Computed values

At the TM level, C34H26 [P-1] shows a calculated E_gap of 1.7 eV.
At the AM05 level, Zr2MoGe2 [P4/mbm] (on the lattice of Ti2MoGe2) shows a calculated E_gap of 0.0 eV.
At the MACE-MPA-0 (machine-learned potential) level, Ba3Au2Zn2P4 [P-3m1] (biaxial ε_∥ = -3%, (0001) plane) shows a V/N of 24 Å³/atom.
At the GGA-PBEsol level, Co3Sn2S2 [R-3m] (-0.5% biaxial strain in the (10-10) plane) shows a DOS near E_F (about ±0.2 eV) of 0.530 states/eV per atom, a spin polarisation near the Fermi level of 26.47 %, a largest atomic spin magnetic moment of 0.323 μB, a strain-induced change in total energy of 0.603 meV per atom and an average in-plane stress (tensile positive) of -1.185 GPa. As measured, unstrained Co3Sn2S2 (rhombohedral shandite, R-3m) has an ordered moment of 0.3 μB (for Co, earlier transport measurements as cited).
According to r2SCAN+D3(BJ), C6H8Te4 [P1] (at a pressure of 4 GPa) has a V/N of 13 Å³/atom.
According to MACE-MPA-0 (machine-learned potential), Mg6SnO8 [Fm-3m] has a Voigt–Reuss–Hill shear modulus of 81.54 GPa, a Young's modulus (Voigt–Reuss–Hill average) of 201.7 GPa, an elastic stiffness constant C11 of 200.8 GPa, an elastic stiffness constant C12 of 90.96 GPa, an elastic stiffness constant C44 of 106.3 GPa and a Poisson's ratio ν_H in the Hill approximation of 0.236.
At the r²SCAN level, K2SnBr6 [Fm-3m] (in the unit cell of K2SnCl6) (remark: doubtful) shows a reciprocal of the direction-averaged inverse hole effective mass of 0.831 mₑ.
At the optPBE-vdW level, MnPb2 [I4/mcm] (remark: not the ground state) shows a net spin moment of 1.0 μB/atom.
According to RPA@r2SCAN, Mn3Ni [Pm-3n] (remark: doubtful: it includes the strain energy of another functional's geometry) has a ΔH_f of 0.1 eV atom⁻¹.
According to r²SCAN, CdSn3Se2Te2 [R3m] (in the unit cell of CdPb3Se2Te2) has a mean nearest-neighbour (NN) spacing of 2.955 Å and a Sn-site bond length averaged over the 6 nearest neighbours of 3.159 Å.
At the PET-OMat-S (machine-learned potential) level, GdAg2In [Pm-3m] shows a B_0 of 65 GPa.
At the r²SCAN level, HgZn5Se2Te4 [P3m1] shows a V/N of 28 Å³/atom.
At the r²SCAN level, F [C2/m] (remark: doubtful) shows a reciprocal of the direction-averaged inverse hole effective mass of 3.900 mₑ.
According to LDA (VWN), TaTiPt2 [P4/mmm] has a DOS near E_F (about ±0.2 eV) of 1.105 states/eV per atom and an average band velocity magnitude at E_F of 4.314 10⁵ m/s.
According to PBEsol+SOC, TiCo [Pm-3m] (-3.6% uniaxial strain along [111], other dimensions held) has a DOS near E_F (about ±0.2 eV) of 1.188 states/eV per atom and a maximum absolute m_orb over all atomic sites of 0.021 μB.
At the HSE level, Pt7Pd2 [P-62m] shows a calculated E_gap of 0.0 eV.
According to r²SCAN, Sr4Bi3SbO14 [C2/m] (in the unit cell of Ca4Bi3SbO14) has a calculated E_gap of 1.0 eV.
At the PET-OMAD-S (machine-learned potential) level, Ag2ZnGeS4 [I-42m] shows a min. optical phonon freq. at Γ (imag. as negative) of 51.96 cm-1.
At the SCAN+rVV10 level, WMo2CrC4 [Imm2] (ordered, space group Imm2, 67% unlike pairs) (remark: doubtful: it includes the strain energy of another functional's geometry) shows a ΔH_f of 0.0 eV atom⁻¹.
At the SG4 level, AlGaSSe2 [P43] shows a ΔH_f of -0.7 eV atom⁻¹.
At the r²SCAN level, Pt7Co [I4/mmm] (remark: not the ground state) shows a ΔH_f of -0.1 eV atom⁻¹.
At the MACE-MPA-0 (machine-learned potential) level, Ir3Ni3Cd2 [Pmmm] shows a ΔH_f of 0.3 eV atom⁻¹.
According to TASK, SnO2 [Ama2] has an electron band mass of 0.55 mₑ. When SnO2 (P42/mnm) is measured, the electron mass is 0.3 m_e (density-of-states).
According to r²SCAN, Ge5Si4C [Imm2] has a lattice constant a of 3.758 Å, a unit-cell parameter b of 3.802 Å, a unit-cell parameter c of 26.85 Å, a density of 4.219 g/cc, a mean nearest-neighbour (NN) spacing of 2.288 Å and a minimum distance from Ge to its nearest neighbors of 2.189 Å.
According to HSEsol, ScV2B6 [P63/mmc] has a calculated E_gap of 0.0 eV.
According to HSE, NpRh2Ge2 [I4/mmm] has a DOS near E_F (about ±0.2 eV) of 0.314 states/eV per atom, a spin polarisation near the Fermi level of 4.64 % and a largest atomic spin magnetic moment of 3.858 μB.
According to r²SCAN, Zn4Sn3SiP8 [C2] (+1.2% biaxial strain in the (001) plane) has an electron band mass of 0.29 mₑ.
According to PET-OMat-S (machine-learned potential), Hf4NbWN6 [Amm2] has a V/N of 11 Å³/atom.
At the HSE level, Ca3NiVO6 [R-3c] (remark: doubtful) shows a largest atomic spin magnetic moment of 1.674 μB.
According to r²SCAN, AgSn2Sb [P2/m] (ordered, space group P2/m, 67% unlike pairs) has a V/N of 27 Å³/atom.
According to PBEsol+SOC, URuGa [P-62m] (+2.25% axial strain in the [0001] direction) has a net spin moment of 0.4 μB/atom.
At the r²SCAN level, Ti2CoPd [P4/mmm] shows a V/N of 14 Å³/atom.